Simulation summary

SevenNet-0+D3(BJ) (machine-learned potential) predicts that ZrSiN2O in Cc (remark: without LO-TO splitting) has a highest optical phonon frequency at Γ of 989 1/cm. DFT (LDA) predicts that SnGe3 in P3m1 (remark: without LO-TO splitting) has a highest optical phonon frequency at Γ of 274 1/cm. GFN1-xTB (tight binding) gives PbGeSi14 in P-4m2 (remark: without LO-TO splitting) a highest optical phonon frequency at Γ of 437 1/cm. PET-OMat-S (machine-learned potential) gives HfMo2N3 in P-3m1 (remark: without LO-TO splitting) a highest optical phonon frequency at Γ of 583 1/cm. rev-vdW-DF2 predicts that SiI3 in C2/m (on the lattice of SiBr3) (remark: without LO-TO splitting) has a highest optical phonon frequency at Γ of 507 1/cm. MACE-MPA-0 (machine-learned potential) predicts that ZrCrNbN3 in Imm2 (remark: without LO-TO splitting) has a highest optical phonon frequency at Γ of 472 1/cm. PET-OMat-S (machine-learned potential) gives In2Ga2NAs3 in R3m (remark: without LO-TO splitting) a highest optical phonon frequency at Γ of 468 1/cm. SevenNet-0 (machine-learned potential) predicts that Sc4InN5 in Immm (remark: without LO-TO splitting) has a highest optical phonon frequency at Γ of 591 1/cm. When unstrained Al2O3 (corundum, R-3c) is measured, the highest zone-centre phonon is 751 cm⁻¹ (ceramic, Raman backscattering). rigid-ion Morse (force field) gives Al2O3 in R3m (+0.75% biaxial strain in the (0001) plane) (remark: without LO-TO splitting) a highest optical phonon frequency at Γ of 877 1/cm. In experiments on GeO2 (rutile, P42/mnm), the highest zone-centre phonon is 870 cm⁻¹ (single crystal, nonpolarized backscattering Raman). CHGNet 0.3.0 (machine-learned potential) gives β-quartz GeO2 (remark: without LO-TO splitting) a highest optical phonon frequency at Γ of 889 1/cm. DFT-PBEsol gives Al2AsSb in R3m (remark: without LO-TO splitting) a highest optical phonon frequency at Γ of 356 1/cm. DFT (LDA) predicts that MgCdF4 in Cmmm (-1.5% biaxial strain in the (010) plane) (remark: without LO-TO splitting) has a highest optical phonon frequency at Γ of 557 1/cm. rigid-ion Morse (force field) predicts that Ca2TiSnO6 in Pmm2 (remark: doubtful; without LO-TO splitting) has a highest optical phonon frequency at Γ of 836 1/cm. r²SCAN+D3(BJ) gives PtTe2 in P-3m1 (remark: without LO-TO splitting) a highest optical phonon frequency at Γ of 171 1/cm. DFT-PBEsol predicts that GaScO3 in R-3c (on the lattice of InScO3) (remark: without LO-TO splitting) has a highest optical phonon frequency at Γ of 588 1/cm. DFT-PBEsol predicts that CoCuAl2 in P4/mmm (remark: without LO-TO splitting) has a highest optical phonon frequency at Γ of 363 1/cm.